DFT results

orthorhombic titanium vanadium chromium nitride TiV2CrN4 (Cmmm) was studied in PET-OMat-S (machine-learned potential), where its lowest optical phonon at the zone centre (negative if imaginary) equals -79.55 cm⁻¹. hexagonal Kr (P63/mmc) (at 8 gigapascals) was studied in HSE06+BSE, where its refractive index at 589 nm with excitons equals 1.756. In the lab, Kr (solid, Fm-3m) at ambient pressure shows a refractive index of 1.346 (at 546.1 nm, solid at the triple point). Within DFT-PBEsol, tetragonal Nb5MoRu4 intermetallic (P4/mmm) is found to have a density of states within about 0.2 eV of the Fermi level of 1.080 states/eV per atom. Within PBEsol+DMFT, MnCo4Al2Ga (Pmmm) is found to have a largest lasting moment of a d shell in the paramagnet of 3.341 μB and a largest instantaneous moment of a d shell of 3.543 μB. Within revM11, tetragonal BaScSiF (P4/nmm) is found to have a calculated band gap of 5.64 eV. Within DFT-HSE06, rhombohedral SnCd4SSe4 (R3m) (remark: doubtful: it includes the strain energy of another functional's geometry) is found to have a formation energy of -0.55 eV per atom. Within DFT-PBEsol, trigonal PdRu intermetallic (P-3m1) is found to have a density of states within about 0.2 eV of the Fermi level of 1.323 states/eV per atom, a shear modulus (Hill average) of 94.83 GPa, a Young's modulus (Hill average) of 253.7 GPa, an elastic constant C11 of 440.6 GPa, an elastic constant C12 of 196.3 GPa and an elastic constant C13 of 161.6 GPa. Within DFT-r2SCAN, tetragonal hafnium molybdenum silicide Hf4MoSi3 (I4/mcm) (ε_biax = +0.8% in the (110) plane) is found to have a density of states within about 0.4 eV of the Fermi level of 0.491 states/eV per atom, an energy relative to the unstrained cell of 2.428 meV/atom and a mean in-plane stress, positive in tension of 2.833 GPa. FePt2Co (Pmmm) was studied in DFT-HSE06, where its net magnetic moment equals 1.64 μB per atom. Within DFT-PBEsol, CaZnCdSeO6 (R3) (on the lattice of CaZnCdTeO6) (remark: doubtful: a control may not isolate what it is meant to, or may not be quite as described) is found to have a calculated band gap of 1.10 eV. Within AM05, cubic Nb3Au intermetallic (Pm-3n) ((001) biaxial strain, ε∥ = -3.6%, ε⊥ = 0) is found to have a density of states within about 0.2 eV of the Fermi level of 1.331 states/eV per atom. tetragonal magnesium copper phosphide MgCuP (P4/nmm) was studied in HSE12, where its calculated smallest direct gap equals 1.464 eV, its hole mass (harmonic mean over directions) equals 0.205 m_e, its shear modulus (Hill average) equals 50.89 GPa, its Young's modulus (Hill average) equals 129.9 GPa, its elastic constant C11 equals 187.3 GPa and its elastic constant C12 equals 24.45 GPa. Within DFT-PBEsol, Pt3Co3Ni4 (P3m1) (on the lattice of Fe3Co3Ni4) is found to have a density of states within about 0.2 eV of the Fermi level of 1.231 states/eV per atom, a spin polarisation near the Fermi level of -64.45 % and a largest spin moment on one atom of 1.688 μB. Within PBEsol+SOC, orthorhombic barium erbium nickel oxide BaEr2NiO5 (Immm) is found to have a density of states within about 0.2 eV of the Fermi level of 1.025 states/eV per atom, a largest spin moment on one atom of 2.631 μB and a largest orbital moment on one atom, in size of 3.980 μB. Experiment gives BaEr2NiO5 (Immm) an ordered moment of 7.9 μB (for Er, 4 K, neutron powder diffraction). Hg4Zn4SeSTe6 (P1) was studied in DFT-r2SCAN, where its volume equals 30.0 Å³ per atom. cubic potassium barium arsenide KBaAs (F-43m) (using the KBaSb cell parameters) was studied in LAK (remark: doubtful), where its hole mass (harmonic mean over directions) equals 1.516 m_e. Ca2NCl (R-3m) (+3% shear strain between [1-100] and [11-20]) was studied in DFT (LDA) (remark: doubtful), where its mean electron effective mass equals 0.54 electron masses. hexagonal iron palladium sulfide FePdS2 (P-6m2) (-3% uniaxial deformation along [0001]) was studied in OFR2, where its density of states within about 0.2 eV of the Fermi level equals 0.765 states/eV per atom, its mean Fermi velocity equals 2.657 10⁵ m/s, its spin polarisation near the Fermi level equals -22.60 % and its largest spin moment on one atom equals 0.885 μB. Within Stillinger-Weber (force field), trigonal Hg3Zn3SSe5 (P3m1) (remark: without LO-TO splitting) is found to have a highest zone-center phonon frequency of 344 cm⁻¹. Within v2-sregTM, tetragonal HfPd intermetallic (P4/nmm) (ε_biax = +3% in the (110) plane) is found to have a density of states within about 0.2 eV of the Fermi level of 0.905 states/eV per atom and a mean Fermi velocity of 2.302 10⁵ m/s. Within DFT-PBEsol, tetragonal SrCu2GeS4 (I-42m) is found to have a median energy of the optical transitions of 4.534 eV. LaAlS3 (Pm-3m) was studied in revM06, where its volume equals 20.3 Å³ per atom. trigonal Ir3CuAl6 intermetallic (P3m1) (ε_biax = -1% in the (0001) plane) was studied in MACE-MPA-0 (machine-learned potential), where its volume equals 15.5 Å³ per atom. Ni2Pd2Au3In2 (P-1) (P-1 order with 57% unlike pairs) was studied in SG4 (remark: doubtful: it includes the strain energy of another functional's geometry), where its energy relative to the Cm order equals -3.121 meV/atom. Within MVS, orthorhombic B5N3PAs (Imm2) (remark: doubtful) is found to have a hole mass (harmonic mean over directions) of 0.269 m_e. Within BEEF-vdW, orthorhombic neodymium sulfide NdS3 (Cmcm) is found to have a density of states within about 0.2 eV of the Fermi level of 0.283 states/eV per atom, a spin polarisation near the Fermi level of 34.30 % and a largest spin moment on one atom of 2.904 μB. InAlPAs (P3m1) (+3% uniaxial strain along [1-100], other dimensions held) was studied in M11, where its calculated band gap equals 5.52 eV. monoclinic CH7P7S4 (Pc) was studied in r²SCAN+D3(BJ), where its mean distance from the S site to its first shell of neighbours equals 1.936 Å. rhombohedral sodium cadmium iodide NaCdI3 (R-3) (ε_biax = -2% in the (0001) plane) was studied in DFT-HSE06, where its calculated band gap equals 3.31 eV. Ca2LaAg2Ga7 (R-3m) was studied in SevenNet-0 (machine-learned potential) (remark: without LO-TO splitting), where its highest zone-center phonon frequency equals 182 cm⁻¹. rhombohedral Ti3WCu3 intermetallic (R3m) was studied in EAM (force field) (remark: without LO-TO splitting), where its highest zone-center phonon frequency equals 272 cm⁻¹. Within DFT (LDA), 15R-ZnS (ε_biax = +4.5% in the (0001) plane) is found to have a volume of 20.1 Å³ per atom. Experiment gives unstrained ZnS (15-layer polytype, R3m) a volume of 19.85 Å³/atom (diffraction).